Simulation summary

Crystal; Symmetry; System; Theory; Remark; Result; lab value
delafossite InAgO₂; R-3m; strained +1.12% in shear between [1-100] and [11-20]; r2SCAN; -; calculated minimum direct band gap 1.478 eV; unstrained InAgO2 (3-layer polytype, R-3m): smallest direct gap = 3.0 eV (powder, diffuse reflectance)
MnPt₇; I4/mmm; uniaxial strain ∥ [001]: +2.25%; PBEsol; doubtful: the k-mesh, or the interpolation on it, may be too coarse; "E(ε) − E(0) 4.479 meV atom⁻¹; σ_uniaxial (tensile > 0) 4.281 GPa"; -
Ag₂Ga₂STe₃; P1; P1 ordering, 58% unlike pairs; r2SCAN; -; ΔHf -0.34 eV atom⁻¹; -
Ti₂Rh; I4/mmm; -; BLYP; -; calculated energy band gap 0.00 eV; Ti2Rh (phase not stated): band gap = 0 eV (a metal, no gap)